DFT results

- Sc$_{2}$Te$_{3}$, 2D sheet, uniaxial strain of -1% parallel to the shortest primitive vector: PBE EA 4.73 eV
- TaW$_{2}$ in I4/mmm: PBE mass per unit volume 18.16 g/cm3, average nearest-neighbor distance 2.768 Å, unit-cell parameter a 3.214 Å, c-axis length 9.710 Å, average distance from the W site to its 10 nearest neighbors 2.865 Å
- PbGe$_{4}$Se$_{2}$Te$_{3}$ in I4mm: HSE06 computed lowest direct bandgap 0.339 eV
- ScAlN2 in P4/mmm, -2% biaxial strain in the (001) plane: PBE mean atomic volume 9.9 Å³ per atom
- Bi$_{2}$Cr$_{3}$SbO$_{9}$ in C2/m: PBE+U ΔH$_{f}$ -1.98 eV per atom
- beta-Mn2V2O7 in C2/m: MACE-MPA-0 (machine-learned potential) mean atomic volume 13.5 Å³ per atom; vs measured: volume 12.85 Å³/atom (diffraction)
- Ge5Si9 in R3m, -1% biaxial strain in the (10-10) plane: Tersoff (force field) mean atomic volume 20.6 Å³ per atom
- NaH$_{2}$AlCO$_{5}$ in Imma, uniaxial strain ∥ [001]: +2%: PET-OMat-S (machine-learned potential) mean atomic volume 10.2 Å³ per atom; vs measured: unstrained NaH2AlCO5 (Imma): volume 9.84 Å³/atom (diffraction)
- TiPBr in P-6m2, -1.5% biaxial strain in the (0001) plane: rVV10 mean atomic volume 22.9 Å³ per atom
- ZrSi$_{2}$O$_{6}$ in C2, uniaxial strain ∥ [100]: +2%: HSE06@PBE computed lowest direct bandgap 7.061 eV
- HfTaC$_{2}$ in R$\bar{3}$m: PBEsol DOS near E$_{F}$ (about ±0.2 eV) 0.278 states/eV per atom, average Fermi velocity 7.466 10⁵ m/s, intraband plasma frequency ω$_{p}$ (isotropic average) 6.284 eV, in-plane Drude plasma frequency 6.178 eV, Drude plasma energy ħω_p along the c axis 6.489 eV, orientation-averaged ρλ product 10.07 10⁻¹⁶ Ω m²
- InAl$_{5}$P$_{2}$As$_{4}$ in Pmm2, -1.2% (010) biaxial strain: PET-OMat-S (machine-learned potential) strain-induced change in total energy 3.076 meV atom⁻¹, mean in-plane stress (negative in compression) -1.748 GPa
- RbKNb2O6 in P4/mmm, +1.6% uniaxial strain along [001], other dimensions held: PBE (remark: doubtful) direction-averaged hole mass m$_{h}$ (harmonic mean) 1.533 m₀
- CoCuAl in I4mm: MACE-MPA-0 (machine-learned potential) mean atomic volume 11.8 Å³ per atom
- ZrSiS in P4/nmm, +1.6% biaxial strain in the (110) plane, other dimensions held: PET-MAD-S 1.6 (machine-learned potential) (remark: without LO-TO splitting) highest phonon wavenumber at q = 0 (without LO–TO splitting) 325 cm⁻¹; vs measured: unstrained ZrSiS (tetragonal PbFCl-type, P4/nmm): highest zone-centre phonon 347 cm⁻¹ (single crystal, 300 K, Raman spectroscopy)
- ordered Hf$_{0.5}$Zr$_{0.5}$O$_{2}$ in Pc: PBEsol mean atomic volume 11.1 Å³ per atom
- WMo$_{3}$S$_{7}$Se in P3m1: GFN1-xTB (tight binding) (remark: doubtful: it relaxed to a cell whose proportions differ from the given one's by over 8%) mean atomic volume 17.8 Å³ per atom
- In$_{4}$Ga$_{4}$P$_{5}$As$_{3}$ in P1: PBE mass per unit volume 4.711 g/cm3, average nearest-neighbor distance 2.470 Å, unit-cell parameter a 7.143 Å, cell length b 8.214 Å, c-axis length 8.240 Å
- cubic CsSnBr$_{3}$: WC conduction-band effective mass 0.12 m₀
- Cu3Ag3Sn2 in P4mm: r²SCAN DOS near E$_{F}$ (about ±0.2 eV) 0.275 states/eV per atom
- MgGaAlO$_{4}$ in Imma, uniaxial strain ∥ [100]: -1.6%: PBEsol (remark: doubtful) direction-averaged hole mass m$_{h}$ (harmonic mean) 1.652 m₀
- Zr2Ti2Si3Ge in Pm, +2.25% shear strain between [100] and [001]: MACE-MPA-0 (machine-learned potential) strain-induced change in total energy 2.240 meV atom⁻¹, shear stress σ$_{s}$ 1.942 GPa
- Mg$_{4}$Zn$_{3}$O$_{7}$ in R$\bar{3}$m, +2.4% (0001) biaxial strain: PBE computed lowest direct bandgap 1.769 eV
- ordered Si$_{0.5}$Ge$_{0.5}$ in Imm2: PBE unit-cell parameter a 3.974 Å, cell length b 11.90 Å, c-axis length 5.609 Å, mass per unit volume 3.784 g/cm3, average nearest-neighbor distance 2.399 Å, minimum distance from Si to any other atom 2.367 Å
- Co3SeSn2S in R3m: PET-OMat-S (machine-learned potential) frequency of the lowest Γ-point optical mode (negative values denote imaginary frequencies) 96.25 cm⁻¹
- HfNb2TiO8 in Pm, +1.2% uniaxial strain along [100]: r²SCAN unit-cell parameter a 4.856 Å, cell length b 3.033 Å, c-axis length 9.512 Å, mass per unit volume 6.403 g/cm3, average nearest-neighbor distance 1.996 Å, minimum first-shell coordination distance d$_{min}$ of Ti 1.952 Å
- KBa4Sb3O in I4/mcm, +1% uniaxial strain along [001]: MACE-MPA-0 (machine-learned potential) mean atomic volume 36.6 Å³ per atom
- Hg3Te2S in I4/mmm, at 3 GPa: r²SCAN unit-cell parameter a 4.142 Å, c-axis length 17.47 Å, mass per unit volume 9.854 g/cm3, average nearest-neighbor distance 2.771 Å, average distance from the Hg site to its 6 nearest neighbors 2.925 Å
- zinc-blende InP in F-43m, -1.5% biaxial strain in the (001) plane: GFN1-xTB (tight binding) strain-induced change in total energy 2.965 meV atom⁻¹, mean in-plane stress (negative in compression) -1.205 GPa
- NiAu in C2/m, -2% biaxial strain in the (100) plane: PBEsol net magnetization 0.16 μ_B/atom
- ScSi$_{2}$TaO$_{8}$ in I$\bar{4}$m2, ε = +2% along [001], all other strain components zero: optB86b-vdW direction-averaged hole mass m$_{h}$ (harmonic mean) 2.442 m₀
- Mg$_{2}$Cd$_{3}$S$_{4}$Se in Imm2: rev-vdW-DF2 computed lowest direct bandgap 0.843 eV